Calculated properties

Within r2SCAN+U, the V4SrO9 (0 0 1) surface [P4/n] is found to have a valence band maximum below the vacuum level of 3.6 eV.

The (010) surface of La2Ti2O7 [Cmc21] was studied in r2SCAN, where its valence band maximum below the vacuum level equals 6.8 eV.

the Mg5Te4Se (11-20) surface [P3m1] was studied in r2SCAN+rVV10, where its valence band maximum below the vacuum level equals 6.1 eV.

Within r2SCAN+rVV10, the beta-BiKS2 (10-14) surface is found to have a valence band maximum below the vacuum level of 4.8 eV.

Within r2SCAN+U, the NiO (1 0 0) surface [Fm-3m] is found to have a valence band maximum below the vacuum level of 5.2 eV. In experiments on NiO (Fm-3m), the ionisation energy is 5.4 eV.

the sarcopside-type Ni3P2O8 (1 0 0) surface [P2_1/c] was studied in r2SCAN+U+rVV10, where its valence band maximum below the vacuum level equals 8.1 eV.

the ZrSr2O4 (1 1 1) surface [Pbam] was studied in r2SCAN, where its valence band maximum below the vacuum level equals 4.3 eV.

Within r2SCAN, the Ca2PN3 (0 1 0) surface [Cmce] is found to have a valence band maximum below the vacuum level of 2.3 eV.

Within r2SCAN+rVV10, the Ga5As3Te3 (0 1 0) surface [Cm] is found to have a valence band maximum below the vacuum level of 5.3 eV.

Within r2SCAN, the (010) surface of Cu2GeTeS2 [Cmc21] is found to have a valence band maximum below the vacuum level of 5.0 eV.

the MgTe (1 1 0) surface [F-43m] was studied in r2SCAN, where its valence band maximum below the vacuum level equals 6.1 eV.

Within r2SCAN, the (11-20) surface of wurtzite ZnTe [P63mc] is found to have a valence band maximum below the vacuum level of 5.4 eV. When ZnTe (phase not stated) is measured, the ionisation energy is 5.76 eV (photothreshold).

the ULu2O6 (2 1 -1) surface [P2/c] was studied in r2SCAN, where its valence band maximum below the vacuum level equals 6.4 eV.

Within r2SCAN, the (100) surface of RuSeS [P213] is found to have a valence band maximum below the vacuum level of 5.2 eV.

the Sn3Ba2S8 (3 1 -1) surface [C2/m] was studied in r2SCAN, where its valence band maximum below the vacuum level equals 5.9 eV.

the Nb15Ba2O32 (0001) surface [R-3] was studied in r2SCAN, where its valence band maximum below the vacuum level equals 4.3 eV.

The (0001) surface of hexagonal Bi2Ge2Te5 [P-3m1] was studied in r2SCAN+D4, where its valence band maximum below the vacuum level equals 5.2 eV.

the MoSb2O6 (1 -1 0) surface [P-1] was studied in r2SCAN, where its valence band maximum below the vacuum level equals 6.5 eV.

Within r2SCAN+U+rVV10, the (112) surface of NiSeO4 [Cmcm] is found to have a valence band maximum below the vacuum level of 8.0 eV.

Within r2SCAN+rVV10, the (10-10) surface of wurtzite CdS [P63mc] is found to have a valence band maximum below the vacuum level of 6.2 eV. In the lab, CdS (P63mc) shows an ionisation energy of 7.26 eV (photoemission).

The (001) surface of TbBiO2Cl2 [P4/nmm] was studied in r2SCAN+rVV10 (remark: 4f levels left out), where its valence band maximum below the vacuum level equals 7.8 eV.

Within r2SCAN, the InLiSi2O6 clinopyroxene (1 1 0) surface is found to have a valence band maximum below the vacuum level of 7.4 eV.

Within r2SCAN, the (001) surface of NbO(PO4) [P4/n] is found to have a valence band maximum below the vacuum level of 9.1 eV.

Within r2SCAN, the ZnLa2BaS5 (1 0 2) surface [I4/mcm] is found to have a valence band maximum below the vacuum level of 5.1 eV.

The (001) surface of Zn2V4O9 [C2/c] was studied in r2SCAN+U+rVV10, where its valence band maximum below the vacuum level equals 4.8 eV.

Within r2SCAN+rVV10, the Al2Si4O12 (0 0 1) surface [P-1] is found to have a valence band maximum below the vacuum level of 7.5 eV.

Within r2SCAN+rVV10, the rutile SnO2 (1 1 0) surface [P4_2/mnm] is found to have a valence band maximum below the vacuum level of 7.7 eV. In experiments on SnO2 (P42/mnm), the ionisation energy is 7.9 eV.

The (110) surface of CaY2Ge4O12 [P4/nbm] was studied in r2SCAN, where its valence band maximum below the vacuum level equals 6.2 eV.

the Bi2Ca3Se6 (0001) surface [R-3m] was studied in r2SCAN+rVV10, where its valence band maximum below the vacuum level equals 6.3 eV.

Within r2SCAN+rVV10, the ZnSe (11-20) surface [P6_3mc] is found to have a valence band maximum below the vacuum level of 6.0 eV. Experimentally, ZnSe (F-43m) has an ionisation energy of 6.7 eV (approximate value).

the brownmillerite In2Ba2O5 (0 1 0) surface was studied in r2SCAN, where its valence band maximum below the vacuum level equals 5.4 eV.

the SnMgCu2Se4 (0 1 0) surface [Pmn2_1] was studied in r2SCAN, where its valence band maximum below the vacuum level equals 5.1 eV.